crystal & space group & case & method & remark & result & experiment \\
\hline
AgCu$_2$Br$_4$ & I$\bar{4}$, #82 & - & PBEsol & without LO-TO splitting & highest Γ-point phonon frequency 197 cm-1 & - \\
La$_3$CoSn & Pm$\bar{3}$m, #221 & biaxial ε$_∥$ = +1.6%, (111) plane & SevenNet-l3i5 (machine-learned potential) & - & volume 31 Å^3/atom & - \\
GeBi$_4$Te$_7$ & P$\bar{3}$m1, #164 & -0.8% uniaxial deformation along [11$\bar{2}$0] & HSE06 & - & calculated VBM–CBM gap 1.0 eV & unstrained GeBi4Te7 (P-3m1): band gap = 0.22 eV (0 K, intrinsic conductivity against temperature) \\
super-Cmcm indium(III) antimonide & - & -1.2% uniaxial deformation along [100] & PBEsol & - & volume 27 Å^3/atom & unstrained InSb (F-43m): volume = 33.98 Å³/atom (diffraction) \\
CsCl$_3$ & R$\bar{3}$m, #166 & in the unit cell of CsBr$_3$ & HSE06 & - & calculated VBM–CBM gap 4.0 eV & - \\
NaBaLaWO$_6$ & F$\bar{4}$3m, #216 & - & MS1 & - & calculated VBM–CBM gap 2.8 eV & - \\
PbSi$_5$C$_6$ & Pmm2, #25 & - & WC & doubtful & electron effective mass 0.29 m₀ & - \\
YHgNS & R$\bar{3}$m, #166 & - & HSE06+D3(BJ) & - & enthalpy of formation -0.7 eV/atom & - \\
LiCa2NTe & P4/mmm & - & HSE06 & - & calculated smallest valence-to-conduction band gap at the same k-point 1.339 eV & - \\
Hf$_4$SiC$_2$P & P$\bar{6}$m2, #187 & - & HISS+SOC & - & calculated VBM–CBM gap 0.0 eV & - \\
Ti$_2$Co$_2$Ag & Immm, #71 & - & r2SCAN & doubtful & D(E) averaged from about 0.2 eV below to about 0.2 eV above E$_F$ 0.603 states/eV per atom; spin polarization near the Fermi level 5.04 %; max. atomic spin moment m$_s$ 1.058 μ_B & - \\
V$_3$Al & P4/mmm, #123 & biaxial ε$_∥$ = -1.6%, (100) plane & PBEsol & - & volume 13 Å^3/atom & - \\
Co$_4$S$_3$OCl$_4$ & P3m1, #156 & - & r2SCAN+rVV10 & without LO-TO splitting & highest Γ-point phonon frequency 525 cm-1 & - \\
In5N2PAs2 & Cm & - & r2SCAN & - & density 5.927 g/cc; mean nearest-neighbour (NN) spacing 2.340 Å; cell parameter a 13.11 Å; lattice constant b 3.974 Å; unit cell dimension c 9.748 Å; lattice angle β of the conventional cell 120.2 deg & - \\
CsRb$_2$Au$_3$Bi$_2$ & R$\bar{3}$m, #166 & - & LAK & - & volume 38 Å^3/atom & - \\
Ba$_2$La$_4$SO$_7$ & R3m, #160 & biaxial ε$_∥$ = +4.5%, (0001) plane & HSE06 & - & volume 23 Å^3/atom & - \\